Compound, Symmetry, System, Method, Remark, Result, experiment
hexagonal Y₅Si₃, P6₃/mcm, "point defect Bi_{Si}, x_Bi = 8.33%", AM05, -, DOS within ~0.4 eV of EF 0.685 states/eV per atom, -
(010)-oriented monoclinic AuAl surface, P2₁/m, film thickness 5.2 Å, GGA-PBE, -, DOS within ~0.4 eV of EF 0.319 states/eV per atom, -
tetragonal HfC, I4/mmm, +0.5% biaxial strain in the (001) plane, SCAN, -, DOS within ~0.4 eV of EF 0.130 states/eV per atom, -
V5B2Si, I4/mcm, -, LDA, -, DOS within ~0.4 eV of EF 0.490 states/eV per atom, -
orthorhombic Pt₃PdSi₂, Amm2, "point defect Si_{Pd} (q = 0) (site 1 of 2), simulation box of 36 atoms", r²SCAN, -, DOS within ~0.4 eV of EF 0.198 states/eV per atom, -
Y2Zn17, R-3m, "Ni substituting for Zn (14-fold site), 5.88% Ni", optB88-vdW, -, DOS within ~0.4 eV of EF 0.354 states/eV per atom, -
monoclinic NiCu₃, C2/m, -, GGA-PBEsol, "doubtful: the average over energy may be far from the value at the Fermi level itself, and can even change the other way", DOS within ~0.4 eV of EF 0.523 states/eV per atom, -
6R-CaSi₂, -, "point defect La_{Ca}, 1 out of 8", SCAN, -, DOS within ~0.4 eV of EF 0.207 states/eV per atom, -
ThCr2Si2-type BaRu₂As₂, I4/mmm, -, GGA-PBEsol, -, DOS within ~0.4 eV of EF 0.399 states/eV per atom, -
Sn2S2SeTe, P3m1, -, PBE+D3(BJ), -, DOS within ~0.4 eV of EF 0.252 states/eV per atom, -
cubic CuRh₃, Pm3̄m, -, GGA-PBE, doubtful, DOS within ~0.4 eV of EF 1.565 states/eV per atom, -
cubic In₄As₃N, Pm3̄m, -, TPSS, doubtful, DOS within ~0.4 eV of EF 0.459 states/eV per atom, -
monoclinic Ir₂NiSi₆, C2/m, "point defect V_{Ni} (q = 0), simulation box of 36 atoms", revPBE, -, DOS within ~0.4 eV of EF 0.287 states/eV per atom, -
orthorhombic Ni₃Sn, Pmmn, -, r²SCAN, -, DOS within ~0.4 eV of EF 0.753 states/eV per atom, -
rhombohedral ordered Hf₀.₈Zr₀.₂C, R3̄m, -, GGA-PBE, -, DOS within ~0.4 eV of EF 0.152 states/eV per atom, -
Si3C, P-4m2, "P substituting for Si (next to 4 Si), under +1.2% of biaxial strain in the (001) plane, 8.33% P", GGA-PBEsol, -, DOS within ~0.4 eV of EF 0.150 states/eV per atom, -
rhombohedral SrSi₂, R3̄m, "point defect V_{Sr} (q = 0), simulation box of 36 atoms", GGA-PBEsol, -, DOS within ~0.4 eV of EF 0.221 states/eV per atom, -
cubic Ca₂CrReO₆, Fm3̄m, -, SCAN, doubtful, DOS within ~0.4 eV of EF 0.211 states/eV per atom; spin polarization near the Fermi level -99.90 %; maximum site-projected spin moment 2.559 μB, -
cubic ordered Na₀.₅Li₀.₅Pt₂, F4̄3m, "point defect V_{Na} (q = 0), simulation box of 24 atoms", GGA-PBE, doubtful, DOS within ~0.4 eV of EF 0.491 states/eV per atom, -
orthorhombic VC, Immm, -, GGA-PBE, -, DOS within ~0.4 eV of EF 0.575 states/eV per atom, -
orthorhombic ordered W₀.₈Mo₀.₂N, Amm2, "point defect S_{N} (site 3 of 5), x_S = 10%", GGA-PBEsol, -, DOS within ~0.4 eV of EF 0.470 states/eV per atom, -
fcc Ni, -, -, revTPSS, doubtful: the cell isn't fully relaxed, DOS within ~0.4 eV of EF 1.374 states/eV per atom; spin polarization near the Fermi level -69.76 %; maximum site-projected spin moment 0.657 μB, "ordered moment = 0.6 μB (for Ni, reduced to saturation at 0 K)"
orthorhombic ordered PtGe₀.₅Si₀.₅, Pmc2₁, "point defect In_{Ge}, 1 out of 8", r²SCAN+SOC, -, DOS within ~0.4 eV of EF 0.231 states/eV per atom, -
trigonal TiPdGe, P31m, "point defect V_{Ti} (q = 0), simulation box of 27 atoms", r²SCAN, -, DOS within ~0.4 eV of EF 0.589 states/eV per atom, -
hexagonal CsScCl₃, P6₃/mmc, -, TPSS, -, DOS within ~0.4 eV of EF 0.331 states/eV per atom, -
cubic Ni₃RuSi₈, Pm3̄m, "point defect V_{Si} (q = 0), simulation box of 24 atoms", GGA-PBE, -, DOS within ~0.4 eV of EF 0.348 states/eV per atom, -
trigonal Ti₅NbN₆, P3̄m1, "point defect C_{N} (site 2 of 3), x_C = 16.7%", r²SCAN, -, DOS within ~0.4 eV of EF 0.383 states/eV per atom, -
TiVGe4, F222, -, r²SCAN+rVV10, -, DOS within ~0.4 eV of EF 0.434 states/eV per atom, -
TaNb3S4Se4, P3m1, "N substituting for S (site 1 of 4), 8.33% N", PBE+D3(BJ), doubtful, DOS within ~0.4 eV of EF 0.675 states/eV per atom, -
fluorite-type Al2Cu, Fm-3m, -, RPBE, -, DOS within ~0.4 eV of EF 0.286 states/eV per atom, -
fcc Ag, -, -, rSCAN, doubtful, DOS within ~0.4 eV of EF 0.255 states/eV per atom, -
monoclinic NbAsP, C2/m, "point defect Cl_{P}, 1 out of 12", r²SCAN, -, DOS within ~0.4 eV of EF 0.200 states/eV per atom, -